Simulation summary

compound, symmetry, case, theory, remark, result, experiment
Li2MnO2, P-3m1, "+1.5% uniaxial strain along [0001], other dimensions held", rigid-ion Morse (force field), -, frequency of the lowest Γ-point optical mode (negative values denote imaginary frequencies) 204.2 cm^-1, -
BaMoS3, P63/mmc, -1.6% biaxial strain in the (11-20) plane, SevenNet-l3i5 (machine-learned potential), -, strain energy 3.309 meV atom⁻¹; average in-plane stress (σxx + σyy)/2 (tensile > 0) -1.492 GPa, -
Pb6CdSe7, R-3m, -, MACE-MPA-0 (machine-learned potential), -, elastic stiffness c44 23.94 GPa, -
high tridymite (silica), -, +3% shear deformation between [1-100] and [11-20], PBEsol, -, average nearest-neighbor distance 1.609 Å; shortest O–neighbor distance in the first coordination shell 1.606 Å; first-shell O bond distance (max.) 1.614 Å, -
cubic Ba2MnMoO6, "Fm-3m, #225", +4.5% biaxial strain parallel to (001), HSE06, -, highest spin moment of any atom 4.477 μB, "unstrained Ba2MnMoO6 (Fm-3m): ordered moment 3.87 μB (for Mn, 1.5 K, neutron powder diffraction)"
monoclinic hafnia, "P21/c, #14", +1% biaxial strain parallel to (001), PBE, -, hole conductivity effective mass (directional harmonic mean) 2.323 mₑ; average in-plane stress (σxx + σyy)/2 (tensile > 0) 3.951 GPa, -
NaAgSc2S4, C2/m, at 1 GPa, PBEsol, -, theoretical band gap 1.07 eV, -
cubic Co3Te4, "Fd-3m, #227", -, r2SCAN, doubtful, N(E) within ~0.4 eV of EF 0.598 states/eV per atom; spin polarization near the Fermi level -34.04 %, -
orthorhombic zirconium germanate (ZrGeO4), "Pmn21, #31", -, PBEsol, -, conduction-band effective mass 0.39 mₑ, -
TaZrCN, P3m1, "+2.4% uniaxial strain along [1-100], other dimensions held", r2SCAN+D3(BJ)-ATM, -, theoretical band gap 0.00 eV, -
LuPt5, P6/mmm, -, PBEsol, -, volume 17.5 Å^3/atom, -
sodium chloride (NaCl), -, -, PBE, -, static k value 6.5, "static permittivity 5.62 (293 K, at 2 MHz)"
ferroelectric lithium niobate, "R3c, #161", -1.5% biaxial strain parallel to (10-10), PBEsol, -, unit-cell parameter c 13.61 Å; D_calc 4.767 g cm⁻³; average nearest-neighbor distance 1.906 Å; shortest Li–neighbor distance in the first coordination shell 2.007 Å; first-shell Li bond distance (max.) 2.250 Å; εzz (z normal to the (10-10) plane) 1.049 %, "unstrained LiNbO3 (R3c): density 4.64 g/cm³ (298 K); unstrained LiNbO3 (hexagonal, R3c): a = 5.15, c = 13.86 Å (single crystal)"
orthorhombic HfTiSi4, "Amm2, #38", +1.5% uniaxial deformation along [100], PBE, -, N(E) within ~0.2 eV of EF 0.237 states/eV per atom, -
CsCl-type AuY, -, -, BLYP, -, volume 23.7 Å^3/atom, volume 22.54 Å³/atom (diffraction)
AgIn, P-3m1, +2% biaxial strain in the (0001) plane, AM05, -, volume 21.0 Å^3/atom, -
Ti, Fm-3m, -, EAM (force field), -, volume 17.8 Å^3/atom, Ti (P63/mmc): volume 17.66 Å³/atom (diffraction)
Pd2AuIn, Fm-3m, at 2.5 GPa, LDA, -, volume 15.7 Å^3/atom, -
tetragonal RuAl2, "I4/mmm, #139", +1% biaxial strain parallel to (001), MACE-MPA-0 (machine-learned potential), -, frequency of the lowest Γ-point optical mode (negative values denote imaginary frequencies) 223.2 cm^-1, -
Ti2NbMoAl12, P4/mmm, -, PBEsol, -, volume 15.4 Å^3/atom, -
hexagonal SrCuSb, "P63/mmc, #194", +3% biaxial strain parallel to (0001), r2SCAN, -, εzz (z normal to the (0001) plane) -2.000 %, -
α-aluminium fluoride, -, -, r2SCAN, -, energy difference ΔE with respect to the Pm-3m phase -7.66 meV atom⁻¹, -
monoclinic NiPtCd2Al8, "P2/m, #10", +1.5% biaxial strain parallel to (001), PBE, -, N(E) within ~0.4 eV of EF 0.312 states/eV per atom, -
monoclinic Na2TaNbO6, "C2/c, #15", -, PW91, doubtful: it includes the strain energy of another functional's geometry, enthalpy of formation -2.65 eV/atom, -